[M05-2X] MnGa2S4 (manganese thiogallate) (#82): theoretical electronic band gap = 5.73 eV; vs lab value: band gap 3.75 eV (single crystal, along c, spectroscopic ellipsometry)
[r2SCANh] scheelite-type ScVO4 (I41/a), -0.75% biaxial strain in the (001) plane: V/N = 10.3 Å^3/atom; vs lab value: unstrained ScVO4 (I41/amd): volume 11.79 Å³/atom (296 K, diffraction)
[GGA-PBEsol] RuAsSe (#14) (remark: without LO-TO splitting): highest optical phonon frequency at Γ = 311 1/cm
[GGA-PBEsol] OsCs2O2F4 (#12), under uniaxial strain of +1.2% in the [001] direction (remark: doubtful): orientationally averaged electronic relative permittivity εr,∞ = 2.753, static refractive index n(0) averaged over directions = 1.659
[DD-r2SCANH] LiH2I (#11): theoretical electronic band gap = 7.21 eV
[PET-MAD-S 1.6+D3(BJ) (machine-learned potential)] NaLiS (F-43m) (remark: without LO-TO splitting): highest optical phonon frequency at Γ = 270 1/cm
[BLYP] AlCuNiTi (#216): average DOS within approximately ±0.2 eV of the Fermi level = 0.548 states/eV per atom, avg. Fermi velocity vF = 3.095 10⁵ m/s
[DFT-LDA] Ag4Au4Ge (I4/mmm) (remark: doubtful): average DOS within approximately ±0.2 eV of the Fermi level = 0.270 states/eV per atom
[GGA-PBEsol] GaInAg2Ti2 (#187): average DOS within approximately ±0.2 eV of the Fermi level = 0.910 states/eV per atom, polycrystalline shear modulus in the Voigt-Reuss-Hill approximation = 53.22 GPa, Hill-averaged Young's modulus = 138.8 GPa, elastic stiffness coefficient c11 = 211.5 GPa, elastic stiffness coefficient c12 = 106.1 GPa, elastic stiffness coefficient c13 = 62.73 GPa
[GGA-PBEsol] zinc-blende beryllium sulfide, -1% equibiaxial strain in (111): strain energy per atom = 2.339 meV per atom, average of the two in-plane principal stresses (tension taken as positive) = -2.420 GPa
[r²SCAN] AlNiCrTi (#216), under uniaxial strain of -2.4% in the [001] direction (remark: without LO-TO splitting): highest optical phonon frequency at Γ = 330 1/cm
[vdW-DF-cx] Ti4GeC2Sb (#187) (remark: doubtful: it includes the strain energy of another functional's geometry): formation enthalpy = -0.84 eV/atom
[GGA-PBEsol] rutile tin dioxide, -1.2% equibiaxial strain in (100): V/N = 12.1 Å^3/atom; vs lab value: unstrained SnO2 (P42/mnm): volume 11.91 Å³/atom (diffraction)
[r²SCAN] AlIn6Sb7 (#160) (remark: doubtful: the gap is so narrow that the bands may be inverted): electron effective mass = 0.02 m_e
[HSEsol] B2NP (#115), +2.4% biaxial strain parallel to (110), zero out-of-plane strain: theoretical minimum direct energy gap = 2.115 eV
[r²SCAN] Ga2HgPdLa (#119): V/N = 21.0 Å^3/atom
[HSE12s] In3Rh2La3 (#189), at the lattice parameters of Sc3Rh2In3: theoretical electronic band gap = 0.00 eV
[r2SCAN+D3(BJ)+SOC] PtTiGe (#194) (remark: doubtful): average DOS within approximately ±0.2 eV of the Fermi level = 0.643 states/eV per atom
[HSE] Co2HfSi2 (I4/mmm), +1% biaxial strain in the (110) plane: average DOS within approximately ±0.2 eV of the Fermi level = 0.288 states/eV per atom, strain energy per atom = 3.626 meV per atom, average of the two in-plane principal stresses (tension taken as positive) = 4.466 GPa
[HISS] Ag4TiSc5In2 (#139): net magnetization = 0.19 μ_B/atom
[r2SCAN+rVV10] CdCo2Sc (#12): average DOS within approximately ±0.4 eV of the Fermi level = 0.681 states/eV per atom, spin polarization near the Fermi level = -42.33 %, maximum spin magnetic moment on a single atom = 1.384 μ_B
[r2SCAN+SOC] GaCu2Ti (#216): V/N = 13.4 Å^3/atom
[GGA-PBEsol] Ga3BP4 (#115): bulk modulus B0 = 99 GPa
[SCAN+rVV10] Hf2ZrS2Se4 (#156): hole conductivity effective mass (directional harmonic mean) = 0.280 m_e
[PET-OMAD-S (machine-learned potential)] SrSO4 (strontium sulfate) (#141): V/N = 13.9 Å^3/atom; vs lab value: SrSO4 (Pnma): volume 12.79 Å³/atom (diffraction)
[r2SCAN-L] Al2Ru (#139): V/N = 13.7 Å^3/atom
[BLYP] Al4CoRu2 (#166), under uniaxial strain of +1% in the [11-20] direction: average DOS within approximately ±0.2 eV of the Fermi level = 0.500 states/eV per atom
[r²SCAN] Pb3MgSeSTe2 (#6): average nearest-neighbor distance at the 4-coordinate Pb site = 3.067 Å
[r2SCAN+D3(BJ)+SOC] černýite (copper cadmium tin sulfide): formation enthalpy = -0.58 eV/atom
[HISS] SrCu2SiS4 (I-42m), +1.2% biaxial strain in the (001) plane (remark: without LO-TO splitting): highest optical phonon frequency at Γ = 545 1/cm
[HSE] TaCr5 (#191): bulk modulus B0 = 259 GPa
[HISS] WNi4 (R-3m) (remark: doubtful: the cell isn't fully relaxed): average DOS within approximately ±0.2 eV of the Fermi level = 0.481 states/eV per atom, spin polarization near the Fermi level = -19.93 %, maximum spin magnetic moment on a single atom = 0.956 μ_B